First-principles data

Ru2Rh (P-3m1) | PBEsol | calculated density 12.59 g/cm^3 | ⟨d_NN⟩ 2.628 Å | cell length a 2.666 Å | lattice parameter c 6.540 Å | average of the 12 shortest interatomic distances from the Rh site 2.682 Å
tetragonal PtAgCu₂ (I4̄m2) | r2SCAN (remark: without LO-TO splitting) | ω_max(Γ) 209 cm^-1
zincblende boron monoarsenide, uniaxial [110] strain of -2.25% | optB88-vdW | theoretical min. direct gap 3.036 eV [experiment: unstrained BAs (F-43m): smallest direct gap = 4.12 eV (298 K, ellipsometry)]
α-titanium | WC | average DOS within approximately ±0.2 eV of the Fermi level 1.071 states/eV per atom | Fermi-surface average of v_F 2.738 10⁵ m/s
CaI2 (Pnnm) | PBEsol | electron effective mass 0.63 m_0
tetragonal Zn₂SeTe (P4̄m2) | PET-OMAD-S (machine-learned potential) (remark: without LO-TO splitting) | ω_max(Γ) 195 cm^-1
AlB2-type tantalum diboride (P6/mmm) | PBEsol | C13 208.5 GPa | C33 489.1 GPa | C44 227.1 GPa | polycrystalline Poisson's ratio ν (Hill average) 0.226 | longitudinal sound velocity v_l (polycrystalline) 6.995 km/s | polycrystalline transverse sound velocity 4.165 km/s
AlB2-type niobium diboride, under 2 GPa pressure | PBEsol | (ρλ)_ab 6.170 10⁻¹⁶ Ω m² | c-axis resistivity–mean free path product 5.718 10⁻¹⁶ Ω m²
tetragonal AlB₂N₂P (I4̄m2), uniaxial [100] strain of -2.4% | LDA | theoretical min. direct gap 0.849 eV
tetragonal Rb₃TaO₈ (I4̄2m) | PBEsol (remark: doubtful) | directional harmonic mean hole mass ⟨1/m_h*⟩⁻¹ 4.033 m_0
AgRh3 (Pm-3m) | LDA | mixing energy relative to Rh and Ag in the Fm3̄m structure 292.3 meV atom⁻¹
B1 calcium monoselenide | PBEsol | polycrystalline Poisson's ratio ν (Hill average) 0.228 | longitudinal sound velocity v_l (polycrystalline) 5.019 km/s | polycrystalline transverse sound velocity 2.980 km/s | Debye temperature from elastic constants 334.4 K
antifluorite Li2Se (Fm-3m), at 2 GPa | vdW-DF-cx | directional harmonic mean hole mass ⟨1/m_h*⟩⁻¹ 0.576 m_0
orthorhombic Ca₂Pd₂Cd (Immm) | PET-OMAD-S (machine-learned potential) | bulk modulus B_0 65 GPa
fcc elemental potassium | r2SCAN | average DOS within approximately ±0.2 eV of the Fermi level 0.732 states/eV per atom | Fermi-surface average of v_F 8.637 10⁵ m/s | direction-averaged ω_p 4.243 eV | ⟨ρλ⟩ (orientational average) 22.94 10⁻¹⁶ Ω m² | E − E_bcc -2.41 meV atom⁻¹ [experiment: K (bcc, Im-3m): plasma energy = 3.72 eV (optical)]
nickeline (NiAs) (P63/mmc) | PBEsol | average volume per atom 14 Å^3/atom [experiment: volume = 14.07 Å³/atom (diffraction)]